Within r²SCAN, rhombohedral BaO3Ti [R3m] (uniaxial strain ε = +1% along [0001]) is found to have a computed energy gap of 3.15 eV. As measured, BaO3Ti (P4mm) has a band gap of 3.2 eV (undoped).
trigonal Mg3S2Te [P3m1] was studied in PBE, where its reciprocal of the direction-averaged inverse hole effective mass equals 0.459 m_e.
A nanosheet of ordered Sn0.5Ge0.5S2 (uniaxially strained in-plane by +2%, normal to a shortest lattice vector, remaining dimensions unchanged) was studied in HSEsol, where its E_vac − E_CBM equals 5.53 eV.
trigonal ordered Si0.5Ge0.5 [P3m1] was studied in LDA, where its E_form equals 0.03 eV atom⁻¹.
rhombohedral ClNSr2 [R-3m] was studied in PBEsol, where its average volume per atom equals 22.5 Å3/atom. In the lab, ClNSr2 (R-3m) shows a volume of 22.81 Å³/atom (diffraction).
Within PBEsol, NiAs-type MoN (-1% (0001) biaxial strain) is found to have a D(E) averaged from about 0.2 eV below to about 0.2 eV above E_F of 0.469 states/eV per atom, an avg. Fermi velocity v_F of 7.147 10⁵ m/s, a strain energy E_s of 4.394 meV per atom and a mean biaxial stress (tension positive) of -7.480 GPa.
CoSi [F-43m] was studied in TPSS, where its D(E) averaged from about 0.2 eV below to about 0.2 eV above E_F equals 0.476 states/eV per atom.
cubic BeFe5O8 [F-43m] was studied in r²SCAN, where its computed k-mesh bandgap (can be wider than the actual bandgap, values under 0.1 eV given as 0) equals 0.00 eV.
Within MEAM (force field), NiFe2Co [I4/mmm] (remark: doubtful: it relaxed to a cell whose proportions differ from the given one's by over 8%) is found to have a lowest zone-center optical phonon frequency (negative if imaginary) of 167.3 cm-1.
cubic NaOsS6Sr2 [Fm-3m] (under an applied pressure of 3 GPa) was studied in PBEsol, where its average volume per atom equals 21.0 Å3/atom.
La2Zr2O7 [Fd-3m] (-2.4% uniaxial strain along [001]) was studied in HSE06@PBE, where its computed energy gap equals 5.55 eV.
Within LDA, orthorhombic Br2Pb [Cmce] is found to have a computed minimum direct energy gap of 2.338 eV. Experiment gives Br2Pb (Pnma) an optical gap of 3.93 eV (8 K, two-photon excitation spectroscopy).
monoclinic AlAs4B3 [C2/m] was studied in GFN1-xTB (tight binding), where its average volume per atom equals 15.1 Å3/atom.
Within RPBE, Si-XII (under an applied pressure of 7.5 GPa) is found to have a lowest zone-center optical phonon frequency (negative if imaginary) of 107.4 cm-1.
tetragonal BiNa2O6Ta [P4/mmm] (uniaxial strain ε = -1% along [100]) was studied in MACE-MPA-0 (machine-learned potential), where its strain energy E_s equals 1.312 meV per atom and its applied uniaxial stress (σ > 0 for tension) equals -3.142 GPa.
rhombohedral ordered ZnGa1.5Al0.5O4 [R-3m] (+1.5% (0001) biaxial strain, out-of-plane dimension fixed) was studied in PET-OMat-S+D3(BJ) (machine-learned potential), where its strain energy E_s equals 6.123 meV per atom and its mean biaxial stress (tension positive) equals 6.093 GPa.
Within CHGNet 0.3.0 (machine-learned potential), trigonal Co2MgO3 [P3m1] (remark: not the ground state) is found to have an average volume per atom of 12.3 Å3/atom.
hexagonal CSi [P-6m2] was studied in WC (remark: doubtful: it includes the strain energy of another functional's geometry), where its energy difference ΔE with respect to the P63mc phase equals 1268 meV per atom.
TaWAl [P-6m2] was studied in EAM (force field) (remark: without LO-TO splitting), where its highest optical phonon frequency at Γ equals 255 cm-1.
Within PBE, trigonal AgKO6Se [P312] (under an applied pressure of 12 GPa) (remark: doubtful) is found to have an a-axis lattice constant of 5.015 Å, a unit-cell parameter c of 5.264 Å and an average nearest-neighbor distance at the 6-coordinate Ag site of 1.999 Å.
monoclinic AgLiNi2O4 [P2/m] was studied in PBE, where its E_form equals -0.85 eV atom⁻¹.
monoclinic Br3Rb4Sb3 [Cm] was studied in PET-OMAD-S (machine-learned potential), where its average volume per atom equals 39.7 Å3/atom.
Pb2TiSnO6 [I4mm] was studied in LDA, where its computed minimum direct energy gap equals 2.603 eV.
h-O3W [P6/mmm] was studied in PBEsol, where its C33 equals 596.3 GPa and its C44 equals 60.48 GPa.